DFT results

- AlSb, point defect Hf(Al), substitution level 1/27: DSH calculated max. energy gap near EF 0.889 eV, net spin magnetization integrated over the cell 1 Bohr magnetons, largest single-site spin moment (m_max) 0.505 Bohr magnetons [expt.: undoped AlSb (F-43m): band gap = 1.6 eV]
- Zr2TiN3 (space group P-62c): DFT (r2SCAN) calculated energy gap 0.0 eV
- hexagonal Zr3O (space group P6322), point defect Pd(Zr), substitution level 1/18: DFT (LDA) (remark: doubtful: it includes the strain energy of another functional's geometry) substitution energy E_sub 0.6 eV
- YbMgSn (space group P-62m), (10-10) surface, 6.5 Å film: SevenNet-l3i5 (machine-learned potential) specific surface energy 0.7 J m⁻²
- monoclinic La2AgP2O (space group C2/m), (110) slab, t_film = 8.0 Å: HISS+SOC calculated direct gap Eg,dir 1.470 eV
- ScZr3Sn2 (space group P-4m2), Sb substituting for Sn, 1 in 8: DFT (PBEsol) substitution energy E_sub -0.6 eV
- cubic Hf4Co7Ge6 (space group Im-3m), point defect Ir(Co) (6-fold site), substitution level 1/14: optB88-vdW (remark: doubtful: it includes the strain energy of another functional's geometry) substitution energy E_sub -0.6 eV
- monoclinic Au4Ag3In2 (space group C2/m): SevenNet-l3i5 (machine-learned potential) ΔHf -0.1 eV atom⁻¹